PBEsol gives D019 Fe3Sn (space group P63/mmc) (-1.2% biaxial strain in the (0001) plane) (remark: without LO-TO splitting) an ω_max(Γ) of 288 cm⁻¹. PBEsol+D3(BJ) gives tetragonal Al1 H5 K2 (space group P4/mmm, No. 123) a directionally averaged hole effective mass (harmonic mean) of 0.758 m₀. LDA gives BaMgSbF (space group P4/nmm) a computed smallest valence-to-conduction band gap at the same k-point of 1.143 eV. PBEsol predicts that rhombohedral Al1 Ba2 Zn1 (space group R3m, No. 160) has an in-plane ρ0 × λ (⊥ c) of 21.77 10⁻¹⁶ Ω m² and a Hill-averaged Poisson ratio of 0.323. BEEF-vdW predicts that ThCr2Si2-type LaCo2Si2 has a DOS within ~0.2 eV of EF of 0.849 states/eV per atom. PET-OMat-S (machine-learned potential) gives monoclinic Nb1 Rh1 (space group P2/m, No. 10) (remark: without LO-TO splitting) an ω_max(Γ) of 203 cm⁻¹. PET-OMat-S+D3(BJ) (machine-learned potential) predicts that rhombohedral ordered In0.5Al0.5P0.75As0.25 (space group R3m, No. 160) (-1% uniaxial strain parallel to [0001]) has a volume of 23.3 Å³/atom. PBEsol gives monoclinic In7 Sn3 (space group C2/m, No. 12) a heat of formation of 0.00 eV/atom. PBEsol gives orthorhombic Au1 Pt1 Ru1 V1 (space group Pmmm, No. 47) ((100)-plane biaxial strain: +1.5%) a net spin moment of 0.11 Bohr magnetons per atom. PET-MAD-S 1.6 (machine-learned potential) predicts that orthorhombic lanthanum orthotantalate ((010)-plane biaxial strain: -1.2%) has a volume of 13.4 Å³/atom. In the lab, unstrained LaTaO4 (Cmc21) shows a volume of 13.63 Å³/atom (diffraction). PBEsol gives rhombohedral ordered In0.6Ga0.2Al0.2P (space group R3m, No. 160) (remark: doubtful) a static k value of 13.2. r2SCAN predicts that tetragonal In2 Li1 Sb1 Te2 (space group I-4m2, No. 119) ((110)-plane biaxial strain: +1.5%) has a volume of 34.4 Å³/atom. r2SCAN gives Ba2SrCaO4 (space group P2/m) (+5.4% shear strain between [100] and [010]) a computed VBM–CBM gap of 2.72 eV. optB88-vdW predicts that rhombohedral ordered GeS0.25Se0.5Te0.25 (space group R3m, No. 160) (remark: doubtful: it includes the strain energy of another functional's geometry) has a heat of formation of -0.27 eV/atom. LC-ωPBE gives rhombohedral Ca1 La2 O6 Ti1 (space group R-3, No. 148) a volume of 13.5 Å³/atom. rVV10 predicts that trigonal Bi1 F1 Te1 (space group P3m1, No. 156) has a lowest zone-center optical phonon frequency (negative if imaginary) of 79.11 cm⁻¹.